Calculated properties

We ran PET-OMat-S (machine-learned potential) on BeHgS₂ (R3m, #160) and found that its atomic volume is 20 Å^3/atom.
We ran r2SCAN meta-GGA on C15 ZrV₂ and found that its atomic volume is 16 Å^3/atom. Experiment gives ZrV2 (Fd-3m) a volume of 17.01 Å³/atom (diffraction).
When TiNbMoAl₅ (P4/mmm, #123) is calculated with DFT (PBEsol), the atomic volume is 16 Å^3/atom.
When O3-NaRhO₂ is calculated with DFT (PBE), the atomic volume is 11 Å^3/atom. In the lab, it shows a volume of 10.75 Å³/atom (diffraction).
When rock-salt GeS (Fm-3m, #225) is calculated with DFT (PBEsol), the atomic volume is 19 Å^3/atom. Experimentally, GeS (Pnma) has a volume of 20.54 Å³/atom (diffraction).
We ran PBE+D4+U on zinc-blende ZnO (+3% biaxial strain in the (111) plane) and found that its atomic volume is 11 Å^3/atom. Experimentally, unstrained ZnO (P63mc) has a volume of 11.90 Å³/atom (293 K, diffraction).
We ran PET-MAD-S 1.6 (machine-learned potential) on zinc-blende BAs and found that its atomic volume is 14 Å^3/atom. In experiments on BAs (F-43m), the volume is 13.63 Å³/atom (diffraction).
We ran DFT-LDA on alpha-CaF₂ (+1.5% biaxial strain in the (001) plane) and found that its atomic volume is 13 Å^3/atom. Experimentally, unstrained CaF2 (Fm-3m) has a volume of 13.59 Å³/atom (298 K, diffraction).
When beta-BaCu₂S₂ is calculated with DFT (PBEsol), the atomic volume is 18 Å^3/atom. In experiments on BaCu2S2 (Pnma), the volume is 19.67 Å³/atom (diffraction).
When antifluorite Rb₂S (+1.6% biaxial strain in the (001) plane) is calculated with MS2, the atomic volume is 40 Å^3/atom. In the lab, unstrained Rb2S (Fm-3m) shows a volume of 37.31 Å³/atom (diffraction).
We ran DFT (PBEsol) on w-BN and found that its atomic volume is 6 Å^3/atom. Experimentally, BN (F-43m) has a volume of 5.91 Å³/atom (diffraction).
We ran r2SCAN meta-GGA on Ga₂InP₃ (P3m1, #156) and found that its atomic volume is 22 Å^3/atom.
When SrGe₄ (I4/mmm, #139) is calculated with WC, the atomic volume is 23 Å^3/atom.
When ordered Mg₀.₅Hg₀.₅S (P-4m2, #115) is calculated with PET-MAD-S 1.6 (machine-learned potential), the atomic volume is 24 Å^3/atom.
We ran MACE-MPA-0 (machine-learned potential) on alpha-Sn (-1.5% biaxial strain in the (001) plane) and found that its atomic volume is 35 Å^3/atom. Experimentally, unstrained Sn (Fd-3m) has a volume of 34.19 Å³/atom (diffraction).
When ordered AlP₀.₅Sb₀.₅ (P-4m2, #115) is calculated with PET-OMat-S (machine-learned potential), the atomic volume is 25 Å^3/atom.